First-principles data

r2SCAN run on orthorhombic Mg6Rh5 (Immm, No. 71) finished: average volume per atom = 16.0 A^3/atom
r2SCAN run on LaYMg (Cmcm) finished: average volume per atom = 31.5 A^3/atom
r²SCAN+rVV10 run on tetragonal HgCdS2 (I-42d, No. 122) finished: average volume per atom = 25.3 A^3/atom
r²SCAN+rVV10 run on tetragonal KPmTe4 (P4/nbm, No. 125) finished: average volume per atom = 34.4 A^3/atom
r²SCAN+rVV10 run on triclinic C40H18F10O8 (P-1, No. 2) finished: average volume per atom = 10.5 A^3/atom
r2SCAN run on Sc5ZrIn4 (Pmmm) finished: average volume per atom = 22.6 A^3/atom
r2SCAN run on rhombohedral Sc4Rh2PdZn (R-3m, No. 166) finished: average volume per atom = 17.3 A^3/atom
r2SCAN run on SrMg3Cu (P21/m) finished: average volume per atom = 24.7 A^3/atom
r2SCAN run on rhombohedral thulium formate (Tm(HCO2)3) (R3m, No. 160) finished: average volume per atom = 9.1 A^3/atom
r2SCAN run on tetragonal BaCa2MgPd (P4/mmm, No. 123) finished: average volume per atom = 34.5 A^3/atom
r²SCAN+rVV10 run on triclinic C10H12O3N2 (P1, No. 1) finished: average volume per atom = 9.8 A^3/atom [expt.: volume 10.47 Å³/atom (298 K, diffraction)]
r2SCAN run on AgAu4Zn2Si (R-3m) finished: average volume per atom = 16.9 A^3/atom